As measured, Sn2S3 (Pnma) has a volume of 23.34 Å³/atom (diffraction). According to r2SCAN+rVV10, ottemannite tin sesquisulfide has a volume of 23.8 Å³/atom.

At the DFT-r2SCAN level, ilmenite-type magnesium metastannate (R$\bar{3}$) shows a volume of 11.3 Å³/atom.

According to DFT-r2SCAN, Ba2NiRuO6 (P-3m1, No. 164) has a volume of 13.1 Å³/atom.

According to r2SCAN+U, Ga$_{2}$Al$_{2}$Sb$_{2}$O$_{9}$ (Pbam) has a volume of 12.1 Å³/atom.

At the DFT-r2SCAN level, Tb$_{6}$As$_{5}$ (C2/m) shows a volume of 26.5 Å³/atom.

At the vdW-DF-cx level, Pr$_{2}$GeAs (Cmcm) shows a volume of 26.4 Å³/atom.

Experimentally, Mg2Mo3O8 (P63mc) has a volume of 10.93 Å³/atom (293 K, diffraction). At the r2SCANh level, Mg2Mo3O8 (P63mc) shows a volume of 10.8 Å³/atom.

According to DFT-r2SCAN, CaRu2C2 (Fddd) has a volume of 13.4 Å³/atom.

According to DFT-HSE06, AgGa(SeO$_{4}$)$_{2}$ (C2/m) has a volume of 14.2 Å³/atom.

According to DFT-r2SCAN, Re2N (P63/mmc) has a volume of 11.4 Å³/atom.

According to r2SCAN+rVV10, AgMg$_{2}$InSe$_{4}$ (Pmn2$_{1}$) has a volume of 26.8 Å³/atom.

According to DFT-PBEsol, Hf$_{5}$Al$_{2}$C$_{3}$ (R$\bar{3}$m) has a volume of 15.5 Å³/atom.

According to rev-vdW-DF2, AlSe (P63/mmc) has a volume of 25.0 Å³/atom.

Experimentally, Ni3(AsO4)2 (Cmce) has a volume of 10.51 Å³/atom (diffraction). According to r2SCAN+U+rVV10, orthorhombic nickel arsenate has a volume of 10.4 Å³/atom.

When SrCu(TeO3)2 (P4132) is measured, the volume is 16.17 Å³/atom (diffraction). At the r2SCAN+U level, SrCu(TeO$_{3}$)$_{2}$ (C2/c) shows a volume of 16.6 Å³/atom.

At the r2SCAN+rVV10 level, La$_{2}$H$_{3}$O (Pn$\bar{3}$m) shows a volume of 15.1 Å³/atom.

At the DFT-r2SCAN level, Y5SiSe4 (I4/m) shows a volume of 24.2 Å³/atom.

According to DFT-HSE06, Al$_{2}$GeS (I$\bar{4}$2d) has a volume of 21.9 Å³/atom.

Experiment gives Ba0.5Ca0.5Ga2O4 (Imm2) a volume of 14.01 Å³/atom (293 K, diffraction). According to HSEsol, ordered Ba$_{0.5}$Ca$_{0.5}$Ga$_{2}$O$_{4}$ (Imm2) has a volume of 13.6 Å³/atom.

At the DFT-r2SCAN level, Fe$_{4}$Ni (R$\bar{3}$m) shows a volume of 11.6 Å³/atom.

At the DFT-HSE06 level, LiLa2TaO6 (P21/c) shows a volume of 13.0 Å³/atom.

According to DFT-r2SCAN, CaPb$_{2}$O$_{3}$ (Pnma) has a volume of 19.6 Å³/atom.

At the DFT-r2SCAN level, Pd4Si (I4/m) shows a volume of 14.6 Å³/atom.

Experiment gives LuAsO4 (I41/amd) a volume of 12.53 Å³/atom (diffraction). At the DFT-r2SCAN level, xenotime-type lutetium arsenate shows a volume of 12.7 Å³/atom.